DFT results

Q: What does SevenNet-0 (machine-learned potential) give for the (100) surface of ZrTiO4 (Pmn21) (7.8 Å film)?
A: The surface energy per unit area is 0.43 J/m^2.

Q: What does SevenNet-l3i5 (machine-learned potential) give for the point defect F_i[0] in hexagonal graphite (C) (48-atom supercell, elemental reference states) (remark: doubtful: it includes the strain energy of another functional's geometry)?
A: The E_f is 0.62 eV.

Q: What does PET-OMat-S (machine-learned potential) give for ZrTiSi2 (Pmc21)?
A: The atomic volume is 16.5 A^3/atom.

Q: What does PBE give for CdO (F-43m)?
A: The longitudinal sound velocity vl (polycrystalline) is 4.313 km s⁻¹, the polycrystalline transverse sound velocity is 1.694 km s⁻¹ and the Debye temperature derived from elastic moduli is 222.0 K.
In experiments on CdO (cubic, Fm-3m), the Debye temperature is 415 K.

Task: estimate the PET-OMat-S (machine-learned potential) result for the point defect Si_Sn[0] (site 1 of 4) in Sn2SiGe3 (P3m1) (36-atom supercell, elemental reference states).
Answer: E_f -0.05 eV

Q: What does vdW-DF-cx give for a two-dimensional (2D) nanosheet of BiSnSbTe4 (R3m) (2L) (remark: doubtful)?
A: The VBM depth below vacuum is 4.84 eV.

Task: estimate the SevenNet-0 (machine-learned potential) result for CsCl-type AgLi.
Answer: atomic volume 16.1 A^3/atom
In experiments on AgLi (Pm-3m), the volume is 15.90 Å³/atom (diffraction).

Task: estimate the MACE-MPA-0 (machine-learned potential) result for the (11-20) surface of Cd5S3Se2 (R3m) (6.4 Å film).
Answer: surface energy per unit area 0.32 J/m^2

Task: estimate the PBE result for rock-salt RbF(001) surface (slab thickness = 17.2 Å).
Answer: ⟨dNN⟩ 2.844 Å, z_max − z_min of the slab's atomic positions 14.36 Å and minimum interatomic distance 2.819 Å

Task: estimate the PET-OMat-S (machine-learned potential) result for Al4Cu2PtRu (Cmm2).
Answer: heat of formation -0.61 eV atom⁻¹

Task: estimate the vdW-DF-C09 result for BaZrAl4Ge4 (P2/m).
Answer: heat of formation -0.30 eV atom⁻¹

Q: What does HSE06 give for the point defect Hg_Al in AlGaPSb (P3m1) (x_Hg = 11.1%)?
A: The net spin magnetisation per cell is 2.991 μB and the maximum spin magnetic moment on a single atom is 0.172 μB.